Simulation summary

PBE gives TiGe (space group F-43m) (remark: doubtful: the cell is unstable against strain in DFT) an elastic tensor component C11 of 51.95 GPa, an elastic tensor component C12 of 64.96 GPa and an elastic tensor component C44 of -11.58 GPa. PET-OMAD-S (machine-learned potential) gives PbGeP2 (space group I-42d) an elastic tensor component C11 of 104.3 GPa, an elastic tensor component C12 of 63.17 GPa, an elastic tensor component C13 of 37.68 GPa, an elastic tensor component C33 of 31.47 GPa and an elastic tensor component C44 of 12.05 GPa. PET-OMat-S (machine-learned potential) gives MgFeO2 (space group R-3m) an elastic tensor component C11 of 237.6 GPa, an elastic tensor component C12 of 106.5 GPa, an elastic tensor component C13 of 87.90 GPa, an elastic tensor component C33 of 277.5 GPa and an elastic tensor component C44 of -37.94 GPa. PET-OMAD-S+D3(BJ) (machine-learned potential) predicts that rutile TiO2 has an elastic tensor component C11 of 45.97 GPa, an elastic tensor component C12 of 425.3 GPa, an elastic tensor component C13 of 161.8 GPa, an elastic tensor component C33 of 483.2 GPa and an elastic tensor component C44 of 119.1 GPa. Experiment gives it a C11 of 273 GPa (rutile, single crystal, 293 K), a C12 of 176 GPa (rutile, single crystal, 293 K), a C13 of 146.6 GPa (rutile, single crystal), a C33 of 480 GPa (rutile, 298 K) and a C44 of 125 GPa (rutile, single crystal, 293 K). PET-OMAD-S (machine-learned potential) gives BaMg2PAs (space group P4mm) an elastic tensor component C11 of 78.03 GPa, an elastic tensor component C12 of 11.44 GPa, an elastic tensor component C13 of 29.78 GPa, an elastic tensor component C33 of 54.16 GPa and an elastic tensor component C44 of -19.48 GPa. PET-OMat-S (machine-learned potential) predicts that Fe3AlSi (space group Pm-3m) has an elastic tensor component C11 of 298.5 GPa, an elastic tensor component C12 of -15.85 GPa and an elastic tensor component C44 of -0.65 GPa. PBEsol gives Au2PdSn (space group P-6m2) (remark: doubtful: the cell is unstable against strain in DFT) an elastic tensor component C11 of 101.6 GPa, an elastic tensor component C12 of 126.1 GPa, an elastic tensor component C13 of 107.2 GPa, an elastic tensor component C33 of 156.5 GPa and an elastic tensor component C44 of 31.54 GPa. MACE-MPA-0 (machine-learned potential) gives Ag2BiAsO6 (space group R3) (remark: doubtful: it relaxed to a cell whose proportions differ from the given one's by over 8%) an elastic tensor component C11 of 122.9 GPa, an elastic tensor component C12 of 60.03 GPa, an elastic tensor component C13 of 40.61 GPa, an elastic tensor component C33 of 65.66 GPa and an elastic tensor component C44 of -6.39 GPa. rigid-ion Morse (force field) gives Sn2GeSiO8 (space group I-4) an elastic tensor component C11 of 297.8 GPa, an elastic tensor component C12 of 320.1 GPa, an elastic tensor component C13 of 83.34 GPa, an elastic tensor component C33 of 161.3 GPa and an elastic tensor component C44 of 30.88 GPa. SevenNet-0 (machine-learned potential) predicts that Pt2ReGa (space group Fm-3m) (remark: doubtful: the cell is unstable against strain in DFT) has an elastic tensor component C11 of 165.6 GPa, an elastic tensor component C12 of 242.8 GPa and an elastic tensor component C44 of -198.0 GPa. PBE gives Ni (space group Fm-3m) an elastic tensor component C11 of 278.1 GPa, an elastic tensor component C12 of 157.7 GPa, an elastic tensor component C44 of 130.9 GPa, a Voigt-Reuss-Hill Poisson ratio ν_VRH of 0.291, a longitudinal wave speed c_L in a polycrystal of 6.023 km/s and a transverse sound velocity v_t of the polycrystalline aggregate of 3.268 km/s. Experimentally, it has a C11 of 254 GPa (single crystal, mean of published measurements), a C12 of 150 GPa (10 MHz pulse-echo), a C44 of 124 GPa (cubic, single crystal, 298 K, adiabatic), a Poisson's ratio of 0.3 (fcc), a longitudinal speed of sound of 5.6 km/s (isotropic) and a transverse speed of sound of 3 km/s (approximate). LDA predicts that LiBr2F (space group P4/mmm) (remark: doubtful: the cell is unstable against strain in DFT) has an elastic tensor component C11 of 49.54 GPa, an elastic tensor component C12 of 21.24 GPa, an elastic tensor component C13 of 25.83 GPa, an elastic tensor component C33 of 126.0 GPa and an elastic tensor component C44 of -10.78 GPa. rVV10 gives SrSnO2 (space group P4mm) (remark: doubtful: the cell is unstable against strain in DFT) an elastic tensor component C11 of 71.04 GPa, an elastic tensor component C12 of 98.42 GPa, an elastic tensor component C13 of 36.59 GPa, an elastic tensor component C33 of 28.81 GPa and an elastic tensor component C44 of 21.12 GPa. PET-OMat-S (machine-learned potential) gives delta-TiH2 (space group Fm-3m) (remark: doubtful: the cell is unstable against strain in DFT) an elastic tensor component C11 of 107.5 GPa, an elastic tensor component C12 of 117.1 GPa and an elastic tensor component C44 of 6.08 GPa. PBE predicts that MgTiO3 (space group R3m) (remark: doubtful: the cell is unstable against strain in DFT) has an elastic tensor component C11 of 183.6 GPa, an elastic tensor component C12 of 115.0 GPa, an elastic tensor component C13 of 38.09 GPa, an elastic tensor component C33 of 173.7 GPa and an elastic tensor component C44 of -262.3 GPa. PET-OMat-S (machine-learned potential) gives TiCu (space group P-6m2) an elastic tensor component C11 of 102.4 GPa, an elastic tensor component C12 of 151.8 GPa, an elastic tensor component C13 of 95.95 GPa, an elastic tensor component C33 of 199.7 GPa and an elastic tensor component C44 of 23.30 GPa.